Calculated properties

lithium thiogallate (LiGaS₂) (space group I4̄2d, #122)
functional: DFT (r2SCAN)
average volume per atom: 19.9 Å3/atom
experiment: LiGaS2 (Pna21): volume = 20.01 Å³/atom (diffraction)